According to r2SCAN+rVV10, Hg4Se3S [I-42m] has an atomic volume of 28 Å³ per atom.
According to r²SCAN, Ca<sub>15</sub>Ge<sub>8</sub>O<sub>32</sub>Si [P1] has an atomic volume of 14 Å³ per atom.
At the HSE level, orthorhombic barium metasilicate shows an atomic volume of 16 Å³ per atom.
At the r²SCAN level, Mo3ReSi8 [C2/m] shows an atomic volume of 13 Å³ per atom.
At the r²SCAN level, GeNiSe [Pca2<sub>1</sub>] shows an atomic volume of 16 Å³ per atom.
According to r²SCAN, Ni<sub>5</sub>Sn<sub>12</sub> [P4/mmm] has an atomic volume of 21 Å³ per atom.
According to r2SCAN+rVV10, CaZrS<sub>3</sub> (calcium zirconium sulfide) [C2/m] has an atomic volume of 24 Å³ per atom.
At the r²SCAN level, CdCu<sub>4</sub>Tm [F-43m] shows an atomic volume of 15 Å³ per atom.
At the r2SCAN+U level, O<sub>24</sub>PdTi<sub>11</sub> [P2] shows an atomic volume of 10 Å³ per atom.
According to HSE, GdO<sub>4</sub>Pa [I4<sub>1</sub>/amd] has an atomic volume of 13 Å³ per atom.
According to r2SCAN+rVV10, In<sub>4</sub>Sb<sub>2</sub>Te<sub>3</sub> [Imm2] has an atomic volume of 36 Å³ per atom.
At the r²SCAN level, Ba<sub>16</sub>GdO<sub>40</sub>Sc<sub>15</sub> [Pm] shows an atomic volume of 16 Å³ per atom.
At the r2SCAN+rVV10 level, anti-Ruddlesden–Popper Bi<sub>2</sub>Ca<sub>4</sub>O shows an atomic volume of 26 Å³ per atom.
According to r²SCAN, ScPt4Al [I4/mmm] has an atomic volume of 15 Å³ per atom.
According to r²SCAN, SrBe3O4 [P6322] has an atomic volume of 10 Å³ per atom. In the lab, SrBe3O4 (P-62c) shows a volume of 10.21 Å³/atom (diffraction).
According to r²SCAN, gamma2-Al<sub>8</sub>Mn<sub>5</sub> [R3m] has an atomic volume of 14 Å³ per atom.
According to r²SCAN, AlIrSi [Cmce] has an atomic volume of 15 Å³ per atom.
According to r²SCAN, HfN<sub>4</sub>RbTi<sub>2</sub> [P2<sub>1</sub>/m] has an atomic volume of 12 Å³ per atom.
According to GGA-PBEsol, GeNNi<sub>3</sub> [Cmcm] has an atomic volume of 10 Å³ per atom.
According to r²SCAN, S<sub>8</sub>Sb<sub>4</sub>Si [F-43m] has an atomic volume of 26 Å³ per atom.
According to r²SCAN, NNd<sub>5</sub>Se<sub>4</sub> [C2/m] has an atomic volume of 25 Å³ per atom.
According to r2SCAN+rVV10, PtSr<sub>2</sub> [Fm-3m] has an atomic volume of 33 Å³ per atom.
According to r2SCAN+D4, V3Te3I [P3m1] has an atomic volume of 26 Å³ per atom.
According to GGA-PBEsol, CHfNTi [R-3m] has an atomic volume of 11 Å³ per atom.